rev-vdW-DF2 run on MoTaS₂Te₂ (space group P-6m2) finished: mass per unit volume = 7.517 g/cm³, average nearest-neighbor distance = 2.608 Å, cell length a = 3.400 Å, lattice constant c = 13.16 Å, mean Ta-site bond distance (CN = 6) = 2.496 Å
BEEF-vdW run on Ag₃TlHfS₄ (space group P-43m) finished: hole eff. mass (directional harmonic avg.) = 0.898 m_e, shear modulus (VRH average) = 5.05 GPa, aggregate Young's modulus Y (VRH) = 14.29 GPa, C11 = 46.03 GPa, C12 = 19.22 GPa
PET-OMat-S (machine-learned potential) run on Ni2CoIn2 (space group P3m1) (remark: without LO-TO splitting) finished: highest-frequency Γ mode without LO–TO splitting = 252 cm-1
MS-B86bl run on ordered Mg₀.₁₂₅Cd₀.₅Zn₀.₃₇₅Te (space group P3m1) finished: calculated minimum direct band gap = 0.923 eV
rev-vdW-DF2 run on PoSe2 (space group R-3m) finished: calculated minimum direct band gap = 0.198 eV
r2SCAN-L run on Ru₂B₃ (space group P6₃/mmc), 15 GPa finished: V/N = 9 Å³ per atom [experimental value: Ru2B3 (P63/mmc) at ambient pressure: volume 9.36 Å³/atom (diffraction)]
SCAN+rVV10 run on Au₃Ga (space group Pnma) (remark: doubtful: it includes the strain energy of another functional's geometry) finished: energy per atom referenced to the Immm structure = -33.30 meV per atom
DFT (r2SCAN) run on BaSc₂HfO₆ (space group P4/mmm) finished: mass per unit volume = 6.467 g/cm³, average nearest-neighbor distance = 2.138 Å, cell length a = 3.975 Å, lattice constant c = 8.153 Å, mean Sc-site bond distance (CN = 6) = 2.027 Å
MACE-MPA-0 (machine-learned potential) run on YbGa₂P₂ (space group P-3m1) finished: C11 = 62.97 GPa, C12 = 58.15 GPa, C13 = 22.10 GPa, C33 = 102.0 GPa, C44 = 44.25 GPa
DFT-PBEsol run on ordered Cd₀.₈₇₅Hg₀.₁₂₅S₀.₈₇₅Se₀.₁₂₅ (space group R3m), uniaxial strain ε = +1% along [0001] finished: V/N = 25 Å³ per atom
DFT (r2SCAN) run on MgCu₂SiSSe₃ (space group Cm), (001) in-plane biaxial strain of -1.6% finished: hole eff. mass (directional harmonic avg.) = 0.516 m_e, E_strain = 2.854 meV per atom, mean biaxial stress (tension positive) = -1.379 GPa
MACE-MPA-0 (machine-learned potential) run on Sc₄Pd₃Zn (space group P4/mmm) finished: C44 = 41.97 GPa, ν_VRH = 0.317, longitudinal wave velocity of the polycrystalline aggregate = 4.615 km s⁻¹, transverse acoustic velocity vT in polycrystalline form = 2.387 km s⁻¹, elastic-constant Debye temperature TD = 302.1 K